Within r²SCAN, tetragonal BeSiP2 in No. 115 is found to have an elastic shear modulus of 77 GPa and a Young's modulus of 185 GPa.

Within r²SCAN+rVV10, triclinic Cd5Hg3P16 in No. 1 is found to have a net spin moment of 0.0 Bohr magnetons per atom.

Within r²SCAN, monoclinic Ir4Si3Te in No. 14 is found to have an enthalpy of formation of -0.6 eV per atom.

The H interstitial in tetragonal ZnMgLi2As2 in No. 122 was studied in r²SCAN, against HSE06's band edges, where its donor energy level below the bottom of the conduction band equals 0.82 eV, its acceptor CTL w.r.t. VBM equals 0.95 eV, its deepest defect transition level, from the nearer of the VBM and CBM equals 0.82 eV and its H⁺ interstitial formation energy at the valence band edge equals 1.06 eV.

A (010)-oriented surface of triclinic CrIn14Ge6S28 in No. 2 was studied in r²SCAN, where its surface energy σ equals 0.3 J/m^2.

Within r²SCAN+U, beta-nickelous oxalate is found to have a bulk modulus K of 69 GPa.

Within HSE06, tetragonal Zn3HgTe4 in No. 121 is found to have a theoretical lowest direct bandgap of 1.63 eV.

Tl4S3 in Pnma was studied in r²SCAN, where its elastic shear modulus equals 7 GPa and its Young's modulus equals 18 GPa.

CsAlTiO4 in Pna21 was studied in derived from the study of a defect (r²SCAN, against HSE06's band edges), and from the study of self-trapping (r²SCAN, with the carrier's self-interaction removed), where its energy cost of replacing a hole with a proton equals -1.62 eV.

Within r²SCAN, Ra7Ba25O32 in P-6m2 is found to have a mass per unit volume of 6.83 g/cc, an E_hull (compound itself excluded from the hull) of 16 meV per atom and an atomization energy per atom of 5.07 eV per atom.

Within r²SCAN+rVV10, Cs3SeS4 in C2/m is found to have an enthalpy of formation of -0.9 eV per atom.

Within r²SCAN+rVV10, Ca3CdSe3S in Pm-3m is found to have a volume per atom of 24 Å3/atom.

The (001) surface of Li4Hg29Mn2Se32 in Cm was studied in r²SCAN+rVV10, where its surface energy σ equals 0.3 J/m^2.

Within r²SCAN+rVV10, Co3SbAs2 in Pnma is found to have an enthalpy of formation of -0.1 eV per atom.

W2Os5SiB2 in P4/mbm was studied in r²SCAN, where its bulk modulus K equals 371 GPa.

Within r²SCAN, cubic ReCrO6 in No. 225 is found to have a volume per atom of 12 Å3/atom.

Measurements on SrCrO4 (P21/c) find a band gap of 2.44 eV. scheelite-type strontium chromate(VI) was studied in r²SCAN, where its theoretical bandgap equals 2.7 eV.

monoclinic Al4V in No. 8 was studied in r²SCAN, where its mass per unit volume equals 3.41 g/cc, its E_hull (compound itself excluded from the hull) equals 95 meV per atom, its atomization energy per atom equals 3.98 eV per atom and its electronic DOS g(EF) equals 0.39 per eV per atom.

Within r²SCAN, tetragonal OsSr2O6 in No. 136 is found to have an enthalpy of formation of -2.0 eV per atom.

Within r²SCAN, monoclinic Na2SrMgP2O8 in No. 15 is found to have a theoretical bandgap of 6.1 eV.

Within r²SCAN, Na2TbAu2Te4 in C2/m is found to have a volume per atom of 30 Å3/atom.

Within r²SCAN, a (11-20)-oriented surface of cubic NbAlPb2O6 in No. 225 is found to have a surface energy σ of 0.9 J/m^2.

tetragonal Mg11As4Se5 in No. 119 was studied in r²SCAN, where its bulk modulus K equals 49 GPa.

Within r²SCAN, hexagonal niobium monotelluride in No. 176 is found to have a net spin moment of 0.0 Bohr magnetons per atom.

cubic GaCo4Fe3 in No. 229 was studied in r²SCAN, where its ρλ product equals 16.3 10⁻¹⁶ Ω m², its ρλ along the best axis equals 16.3 10⁻¹⁶ Ω m², its resistivity × electron MFP, worst axis equals 16.3 10⁻¹⁶ Ω m² and its current spin polarization P (majority minus minority) equals 94 %.

Within the RPA on parting layers (on PBEsol's orbitals, with r²SCAN's spacing and relaxation), NaSnP in P63mc is found to have an exfoliation energy per unit area at the RPA level of 63.2 meV Å⁻².

RbK2Pt8 in P63/mmc was studied in r²SCAN, where its elastic shear modulus equals 59 GPa and its Young's modulus equals 151 GPa.

As measured, Ag6Si2O7 (C2/m) has a volume of 14.11 Å³/atom (diffraction). Within r²SCAN, monoclinic silver disilicate in No. 12 is found to have a volume per atom of 14 Å3/atom.

LaGa6 in C2/m was studied in r²SCAN, where its net spin moment equals 0.0 Bohr magnetons per atom.

Within r²SCAN, cubic Nb31C32 in No. 221 is found to have a net spin moment of 0.0 Bohr magnetons per atom.

rhombohedral Ga10Pt2Ni3 in No. 166 was studied in r²SCAN, where its elastic shear modulus equals 32 GPa and its Young's modulus equals 90 GPa.

chalcopyrite BeGeP2 was studied in r²SCAN+rVV10, where its volume per atom equals 17 Å3/atom.